Computed values

Compound & Symmetry & Theory & Resistivity at 300 K [μΩ cm] & experimental value \\
\hline
kotulskite (palladium monotelluride) & No. 194 & DFT (PBEsol) & 21.6 & resistivity 61.7 μΩ cm (NiAs-type hexagonal, single crystal, 300 K, four-probe resistivity) \\